Simulation summary

We ran hybrid DFT (HSE06) on tetragonal Sc2MnS4 [I4_1/amd] (remark: not the ground state) and found that its theoretical largest E_g near the Fermi energy is 1.683 eV, its theoretical energy gap between occupied and unoccupied states is 1.683 eV and its maximum local spin moment is 4.380 μ_B. Experiment gives Sc2MnS4 (cubic spinel, Fd-3m) an ordered moment of 5.27 μB (single crystal, for Mn, 1.38 K, single-crystal neutron diffraction refinement).
We ran vdW-DF-cx on hexagonal LaIr [P6_3/mmc] (remark: doubtful: it includes the strain energy of another functional's geometry) and found that its enthalpy of formation is -0.60 eV/atom.